Computed values

[the study of a defect (r2SCAN, against HSE06's band edges)] InGa3N4 in Cm, Ir on In's site: defect formation energy at mid-gap under the most favorable growth conditions = 4.10 eV
[r2SCAN+rVV10] monoclinic BiSb₃Te₆ in Cm: bulk modulus K = 30 GPa [experiment: BiSb3Te6 (alloy, R-3m): bulk modulus = 39 GPa (ultrasonic pulse-echo)]